First-principles data

## ScNaV2O7 (C2), on the lattice of ScAgV2O7
mBJ results
calculated bandgap energy: 4.0 eV

## CaInBr3 (R3m)
TASK results
calculated bandgap energy: 5.6 eV

## TiNi4Au (F-43m), at 7.5 GPa
optB88-vdW results
DOS within ~0.2 eV of E_F: 0.645 states/eV per atom

## Ag3NbSe3Te (R3m)
PBEsol results
bulk modulus K: 26 GPa

## CoPt7 (Fm-3m), +2% biaxial strain in the (001) plane
PBEsol results
average in-plane stress (σ_xx + σ_yy)/2 (tensile > 0): 5.520 GPa

## Pt5Cu2Al7 (Cmmm), ε_biax = -1.6% in the (001) plane
r2SCAN results
longest Cu bond length in the first coordination shell: 2.851 angstrom
out-of-plane strain normal to (001): 2.212 %

## NiGe (P63/mmc)
PBEsol results
DOS within ~0.2 eV of E_F: 0.476 states/eV per atom
Fermi-surface average of v_F: 6.814 10⁵ m/s
relative total energy (P213 phase taken as zero): -98.39 meV atom⁻¹

## Se (P42/mnm)
r²SCAN+D3(BJ) results
remark: doubtful: the k-mesh, or the interpolation on it, may be too coarse
crystal density: 4.922 g cm⁻³
mean nearest-neighbor separation: 2.186 angstrom
a-axis length: 5.591 angstrom
lattice constant c: 3.410 angstrom
average Se-site bond length (first coordination sphere): 2.186 angstrom
experimental value: Se (grey, P3121): density = 4810 kg/m³

## Na2GaBO4 (I-4)
LDA results
calculated bandgap energy: 3.8 eV

## MoMn2Ga (Fm-3m)
HSE06 results
remark: doubtful
calculated bandgap energy: 0.0 eV

## CH7N7O4 (Pc), external pressure of 1.5 GPa
HSE06+D3 results
calculated minimum direct band gap: 3.630 eV

## PbGe2Se2Te (P3m1)
MACE-MPA-0 (machine-learned potential) results
formation energy per atom: -0.3 eV atom⁻¹

## R-Nb2O5 (C2/m), +1.5% biaxial strain in the (100) plane
AM05 results
atomic volume: 14 Å³/atom
experimental value: unstrained Nb2O5 (C2/m): volume = 14.64 Å³/atom (diffraction)

## Ba2LaNbO6 (C2/m), under +4.5% shear between [010] and [100]
SCAN+rVV10 results
calculated bandgap energy: 3.6 eV

## Au8Ag3 (C2/m)
LDA results
DOS within ~0.4 eV of E_F: 0.276 states/eV per atom

## Ge6Si3C (R3m), ε_biax = +1.2% in the (0001) plane
r2SCAN results
out-of-plane strain normal to (0001): -0.421 %